With hybrid DFT (HSE06), we obtain for a Ga-on-Ge substitution (Ga_Ge) (site 7 of 10) in Ge5Si (space group P3m1, no. 156) (dopant: Ga, 2.5%) a calculated widest gap near the Fermi level of 0.413 eV and a calculated gap between filled and empty levels of 0.000 eV.

With LAK, we obtain for a neutral O interstitial defect (O_i) in ordered Al0.75Ga0.25N (space group Pm-3m, no. 221) (relative to the pure elements, supercell of 32 atoms) (remark: doubtful: it includes the strain energy of another functional's geometry) a formation energy of 1.8 eV.

With SevenNet-l3i5 (machine-learned potential), we obtain for the C40 tantalum disilicide (0001) surface (space group P6422, no. 181) (6.6 Å thick film) a surface energy of 1.7 J/m2.

With PW91, we obtain for the (001) surface of rock-salt YN (space group Fm-3m) (22.1 Å film) (remark: doubtful: it includes the strain energy of another functional's geometry) a surface energy of 1.0 J/m2.

Calculations on a neutral Bi vacancy in rock-salt YBi (space group Fm-3m) (32-atom cell) with DFT-PBEsol yield a density of states within about 0.4 eV of the Fermi level of 0.274 states/eV per atom.

With DFT (r2SCAN), we obtain for a Hf-on-W substitution (Hf_W) in ordered W0.5Mo0.5GeSi (space group Amm2, no. 38) (dopant: Hf, 25%) a density of states within about 0.4 eV of the Fermi level of 0.217 states/eV per atom.

With DFT (r2SCAN), we obtain for ordered Sn0.1Ge0.2Si0.7 (space group P1, no. 1) a calculated band gap of 0.4 eV.

With DFT (r2SCAN), we obtain for the delta1-molybdenum mononitride (11-20) surface (7.1 Å thick film) a density of states within about 0.2 eV of the Fermi level of 0.581 states/eV per atom.

With DFT (LDA), we obtain for the PdNiGeSi (100) surface (space group Pmn21, no. 31) (3.4 Å thick film) a density of states within about 0.2 eV of the Fermi level of 0.484 states/eV per atom.

With optB86b-vdW, we obtain for the stannous tungstate (110) surface (space group I41md, no. 109) (9.5 Å thick film) (remark: doubtful: it includes the strain energy of another functional's geometry) a surface energy of 0.0 J/m2.

Calculations on KLaSiCO6 (space group Pmn21) with PBE+D3(BJ) (remark: doubtful: it includes the strain energy of another functional's geometry) yield a formation energy of -2.4 eV/atom.

Calculations on a neutral Au interstitial (Au_i) in gold(I) oxide (space group Pn-3m, no. 224) (gold-rich, 24 atoms/cell) with optB88-vdW yield a formation energy of 1.4 eV.

With vdW-DF-cx, we obtain for a neutral O vacancy defect (v_O) (site 2 of 3) in ordered Cd0.6Zn0.4O (space group R-3m, no. 166) (30-atom simulation cell) a density of states within about 0.4 eV of the Fermi level of 0.051 states/eV per atom.

Calculations on a neutral La vacancy defect (v_La) in A-lanthanum(III) oxide (+2% biaxial (0001) strain, 30-atom supercell, O-rich conditions) with DFT-PBE (remark: doubtful) yield a formation energy of 3.3 eV.

Calculations on In4Sb3As (space group P-43m) with DFT-PBE (remark: doubtful) yield a highest zone-centre vibration of the computed cell of 176.0 cm⁻¹.

Calculations on an As-on-C substitution (As_C) (site 1 of 4) in ordered Sn0.25Si0.75C (space group P3m1, no. 156) (biaxially strained by -1.5% in the ordered crystal's own (0001) plane, 1 out of 16) with PBE+D3(BJ) (remark: doubtful: it includes the strain energy of another functional's geometry) yield a substitution energy of 3.7 eV.

With HSEsol, we obtain for the Y3C2I (11-20) surface (space group P-3m1, no. 164) (5.6 Å thick film) an electron affinity of 2.9 eV.

Calculations on ordered In0.6Ga0.4P0.6Sb0.1As0.3 (space group Pm, no. 6) with PET-MAD-S 1.6 (machine-learned potential) yield a volume of 25 Å³/atom.

Calculations on a neutral P interstitial (P_i) in AgPS3 (space group C2/m, no. 12) (30-atom simulation cell) with DFT-PBEsol yield a largest shift of a host atom of 1.409 Å.

Calculations on the Ni3Sn4 (001) surface (space group C2/m, no. 12) (10.2 Å thick film) with DFT (r2SCAN) (remark: doubtful: it includes the strain energy of another functional's geometry) yield a surface energy of 1.0 J/m2.

As measured, Ru (P63/mmc) has a work function of 4.6 eV (polycrystal). With DFT-PBE, we obtain for the fcc ruthenium metal (110) surface (5.4 Å thick film) a work function of 4.6 eV.

Calculations on the indium sulphide (11-20) surface (space group R-3, no. 148) (12.9 Å thick film) with DFT (LDA) yield a mean distance to the nearest neighbour of 2.477 Å, a distance between the film's outermost nuclei of 12.73 Å and a shortest distance between two atoms of 2.354 Å.

In the lab, BP (F-43m) shows a band gap of 2.0 eV (300 K). Calculations on wurtzite boron phosphide (space group P63mc, no. 186) with hybrid DFT (HSE06) yield a calculated band gap of 1.8 eV.

Calculations on ordered ZnSi0.25Ge0.75N2 (space group P1, no. 1) with DFT (r2SCAN) yield a calculated band gap of 2.4 eV.

Calculations on ZnSiAsSb (space group R3m, no. 160) with DFT-PBEsol yield a density of states within about 0.2 eV of the Fermi level of 0.059 states/eV per atom.

Calculations on the (101) surface of phi-AgIn2 (space group I4/mcm) (4.4 Å film) with DFT-PBE yield a work function of 4.0 eV.

Calculations on the phenacite-type germanium(IV) nitride (0001) surface (4.7 Å thick film) with PBE+D3(BJ) yield an ionization potential of 6.1 eV.

With DFT-PBEsol, we obtain for the Ga3As2Sb (11-20) surface (space group P3m1, no. 156) (6.2 Å thick film) a mean distance to the nearest neighbour of 2.481 Å, a distance between the film's outermost nuclei of 4.930 Å and a shortest distance between two atoms of 2.430 Å.

Calculations on a Zr-on-Sn substitution (Zr_Sn) (site 2 of 2) in MoReSn2S8 (space group Pmm2, no. 25) (1 in every 4 substituted) with PBE+D3(BJ) yield a density of states within about 0.4 eV of the Fermi level of 0.300 states/eV per atom.

With rSCAN, we obtain for the Cu4Zn (110) surface (space group I4/m, no. 87) (4.1 Å thick film) a work function of 4.3 eV.

Calculations on a neutral N vacancy defect (v_N) in cubic zirconium mononitride (32-atom simulation cell) with DFT (r2SCAN) yield a mean outward shift of the defect site's first shell of neighbours of 0.015 Å and a largest shift of a host atom of 0.025 Å.

Calculations on the Li2AuP (0001) surface (space group P63/mmc, no. 194) (7.8 Å thick film) with DFT (LDA) yield a density of states within about 0.2 eV of the Fermi level of 0.090 states/eV per atom.